First-principles data

| Crystal | Space group | Method | Formation energy per atom [eV per atom] | observed |
|---|---|---|---|---|
| Ca2BCF3 | Cmce, #64 | r²SCAN+rVV10 | -2.91 | - |
| CaGeP2 | I-42d, #122 | r2SCAN | -0.64 | - |
| Mg3NiPt2Sn3 | P3m1, #156 | r2SCAN | -0.57 | - |
| Hg2Ta2SeS3 | Pc | r²SCAN+rVV10 | -0.86 | - |
| K2AuScI6 | P4/mmm | r²SCAN+rVV10 | -1.11 | - |
| NbTc2Ge | Cmcm, #63 | r2SCAN | -0.33 | - |
| Ba2Ga3SnH3 | P3m1, #156 | PBE | -0.48 | - |
| TaNb2C3 | P6_3/mmc, #194 | PBEsol | -0.61 | - |
| CN | Pnnm, #58 | r2SCAN | 0.40 | - |
| Zr6MoBi2 | P-62m, #189 | PBEsol | -0.29 | - |
| CaMg4O5 | R-3m, #166 | HSE06 | -2.77 | - |
| SrRu2Ge2 | I4/mmm, #139 | r2SCAN | -0.55 | - |
| alpha-Na3AlF6 | - | r²SCAN+rVV10 | -3.44 | formation enthalpy = -3297 kJ/mol (cryolite, monoclinic, 298 K) |
| Li2AgAu | Fm-3m, #225 | r2SCAN | -0.37 | - |
| AcAgO2 | P6_3/mmc, #194 | r2SCAN | -2.32 | - |
| ScBeB4 | Cmmm, #65 | r2SCAN | -0.53 | - |
| rutile-type NiF2 | - | r²SCAN+U | -2.31 | formation enthalpy = -651 kJ/mol (298 K, thermochemical tables) |
| FeNi2P2 | P3m1, #156 | r2SCAN | -0.24 | - |
| CaSc2Te2Br4 | C2/m | r2SCAN | -1.86 | - |
| Ca3Cu2S2F4 | R-3m, #166 | optB86b-vdW | -2.69 | - |
| RaCu2 | P6/mmm | r2SCAN | 0.10 | - |
| PdAg3 | Pm-3m | r2SCAN | -0.07 | - |
| TiS3 | P21/m | r2SCAN | -1.13 | - |
| CsNbN2 | Fd-3m, #227 | r²SCAN+rVV10 | -1.04 | - |